DFT (LDA) gives CrVAs2Cl2 (P-6m2) (remark: doubtful) a magnetization M of 0.07 μ_B/atom.

SCAN predicts that DyTaO4 (P2/c) (remark: not the ground state) has a magnetization M of 0.83 μ_B/atom.

DFT-PBEsol predicts that Co₄Fe₇Ni₃ (No. 99) ([110], [001] shear strain component = +2.25%) has a magnetization M of 1.98 μ_B/atom.

PBE+U predicts that MnO₄Tl₅ (No. 31) has a magnetization M of 0.40 μ_B/atom.

MS2 predicts that AgCrSeTe (No. 160) ((0001)-plane biaxial strain: +1.5%) has a magnetization M of 0.75 μ_B/atom.

DFT-r2SCAN gives WNb2VO8 (Pmmm) a magnetization M of 0.24 μ_B/atom.

PBE+U predicts that CdFe2F8 (I422) has a magnetization M of 0.00 μ_B/atom.

DFT-PBE gives C₄Ca₂Co₅ (No. 69) a magnetization M of 0.04 μ_B/atom.

DFT-r2SCAN predicts that MnAs (manganese arsenide) (No. 62) (remark: doubtful: this method may have relaxed the cell to another structure than the given one) has a magnetization M of 1.83 μ_B/atom. As measured, MnAs (hexagonal NiAs-type, P63/mmc) has a saturation moment per atom of 1.7 μB (single crystal, 0 K, magnetization).

DFT-PBEsol predicts that CoIr₂ (No. 164) ((0001)-plane biaxial strain: +2%) has a magnetization M of 0.55 μ_B/atom.

DFT-r2SCAN gives rutile CrO2 (P42/mnm) (started as rutile) a magnetization M of 0.67 μ_B/atom. In experiments on it, the saturation moment per atom is 0.67 μB (approximate).

DFT-r2SCAN predicts that CrLiNa₂O₃ (No. 136) has a magnetization M of 0.00 μ_B/atom.

DFT-PBEsol predicts that VO₂ (vanadium dioxide) (No. 87) has a magnetization M of 0.33 μ_B/atom.

DFT-PBE gives Ag₃Co₃Fe₂ (No. 99) (uniaxially strained by +1.2% along [100]) a magnetization M of 1.33 μ_B/atom.

DFT-PBEsol predicts that a two-dimensional structure of Br₆CrFe (isotropic in-plane strain of -1.6%) (remark: not the ground state) has a magnetization M of 1.00 μ_B/atom.

DFT-PBE predicts that RuCoPdNi (Pmmm) has a magnetization M of 1.05 μ_B/atom.